Calculated properties

V$_2$GeO$_4$F$_2$ (No. 62) by PBEsol -> atomic volume 11 Å^3/atom; vs experiment: volume 11.33 Å³/atom (diffraction)
CdSiNSb (No. 156), uniaxially strained by +1.5% along [1$\bar{1}$00] by MACE-MPA-0 (machine-learned potential) -> strain energy per atom 1.096 meV per atom, σ (uniaxial, tension positive) 1.072 GPa
AgCrSe$_2$ (No. 160) by PBE0 -> largest atomic spin magnetic moment 3.015 μ_B; vs experiment: ordered moment 2.58 μB (layered R3m, ordered Ag, for Cr, 1.5 K, neutron powder diffraction)
Sc$_4$Al$_3$N$_7$ (No. 166), R$\bar{3}$m ordering, 29% unlike pairs by r2SCAN -> a-axis length 3.058 Å, lattice parameter c 52.30 Å, density 4.221 g/cc, ⟨d$_{NN}$⟩ 2.143 Å
ZrTe$_2$ (No. 64) by PBE+D3(BJ) -> ΔE$_f$ -0.9 eV/atom; vs experiment: ZrTe2 (P-3m1): formation enthalpy -294.1 kJ/mol (powder, 298.15 K, fluorine combustion calorimetry)
PbSrTiSnO$_6$ (No. 123) by PBEsol -> density 7.287 g/cc, ⟨d$_{NN}$⟩ 2.138 Å, a-axis length 3.995 Å, lattice parameter c 15.91 Å, average Ti-site bond length (6 nearest neighbors) 1.971 Å
Fe$_2$PCl (No. 99) by rev-vdW-DF2 (remark: doubtful) -> ΔE$_f$ -0.1 eV/atom
V$_5$P$_4$Br$_4$ (No. 8) by PBEsol -> density of electronic states g(E) within roughly 0.4 eV on either side of the Fermi level 0.598 states/eV per atom
VCuCl$_2$F (No. 10) by HSE03 -> largest atomic spin magnetic moment 2.095 μ_B
CoNi$_3$Ge$_2$Si$_2$ (No. 6) by PBEsol -> density of electronic states g(E) within roughly 0.2 eV on either side of the Fermi level 0.282 states/eV per atom, G$_{VRH}$ 73.90 GPa, E$_{VRH}$ 194.7 GPa
CdSeMoO6, sheet, +0.5% biaxial strain in its plane by LDA -> ionization potential 8.7 eV
In4Se3S (P3m1) by HSE06@PBE -> calculated minimum vertical band gap 1.076 eV